Computed values

| Compound | Symmetry | System | Method | Remark | Result | lab value |
|---|---|---|---|---|---|---|
| 2H-molybdenum diselenide | - | - | r2SCAN+D3(BJ) | - | lattice constant a 3.301 Å; lattice constant c 13.01 Å | a = 3.292, c = 12.936 Å (X-ray diffraction) |
| Zr4Ir4FeCoNi2Al4 | I-42m | - | DFT-PBEsol | - | energy of mixing from Zr2Ir2CoNiAl2 and Zr2Ir2FeNiAl2 in the P-4m2 structure -0.684 meV/atom | - |
| Cu2HgSiSe4 | Pmn21 | Sn substituting for Si, 1 in 4 | WC | doubtful: it includes the strain energy of another functional's geometry | substitution energy 0.3 eV | - |
| La3Y2ScTe6 | C2/m | - | vdW-DF3-opt2 | - | density of states within about 0.4 eV of the Fermi level 0.670 states/eV per atom | - |
| Al2SiO5 | Pnnm | Cr at the Si position (Cr_Si), 1 of 4 replaced | PBEsol+U | - | net spin moment of the cell 1.999 μB; largest spin moment on one atom 2.063 μB | - |
| TiTaIn2 | P4/mmm | - | DFT-HSE06 | - | calculated band gap 0.0 eV | - |
| Au4Ag5In (100) | C2/m | 21.7 Å thick film | HSE12 | doubtful | density of states within about 0.2 eV of the Fermi level 0.197 states/eV per atom | - |
| K2SrBe2F8 | R-3m | - | HISS | - | calculated widest gap near the Fermi level 10.80 eV; calculated gap between filled and empty levels 10.80 eV | - |
| Mg5STeSe3 | Cm | - | SCAN | doubtful: it includes the strain energy of another functional's geometry | energy of formation -1.4 eV per atom | - |
| Sr4PSe2 | P2_1/m | - | DFT-PBEsol | - | density of states within about 0.4 eV of the Fermi level 0.476 states/eV per atom | - |
| PtTeSe2S2 | P1 | - | r2SCAN+D3(BJ) | - | bulk modulus 32 GPa | - |
| Ta3NbO10 | P1 | neutral Ta vacancy (site 1 of 3), 28-atom cell | DFT-HSE06 | - | mean outward shift of the defect site's first shell of neighbours -0.245 Å; largest shift of a host atom 1.718 Å | - |